In the lab, unstrained IrSi (Pnma) shows a volume of 13.99 Å³/atom (diffraction). Calculations on IrSi [P2_13] (+1% uniaxial strain along [001]) with LDA yield a mean atomic volume of 13.1 Å³ per atom.
With rigid-ion Morse (force field), we obtain for GeSi2O6 [C2] (+2.4% uniaxial strain along [100]) a ΔE vs. the undeformed cell of 1.401 meV atom⁻¹ and a longitudinal stress in uniaxial tension (+) or compression (−) of 1.453 GPa.
Calculations on TiPd2Zn [Fm-3m] with PET-OMAD-S (machine-learned potential) yield a mean atomic volume of 14.4 Å³ per atom.
With PBEsol, we obtain for In2Ga3N5 [R3m] (+2% biaxial strain in the (0001) plane) a ΔE vs. the undeformed cell of 10.16 meV atom⁻¹ and an average in-plane stress (tensile positive) of 6.165 GPa.
With PBEsol, we obtain for HfZr3 [P6_3/mmc] (+1.6% biaxial strain in the (0001) plane, other dimensions held) a DOS near E_F (about ±0.2 eV) of 0.938 states/eV per atom and an average in-plane stress (tensile positive) of 3.475 GPa.
Calculations on SnBr2 [Pnma] with rev-vdW-DF2 yield a longest Br bond length in the first coordination shell of 2.917 Å.
Calculations on Pb2ZrTaO6 [P4/mmm] (at 4 GPa) with PBEsol yield a DOS near E_F (about ±0.2 eV) of 0.426 states/eV per atom.
Calculations on TaWN2 [P3m1] with r2SCAN yield a mean atomic volume of 12.5 Å³ per atom.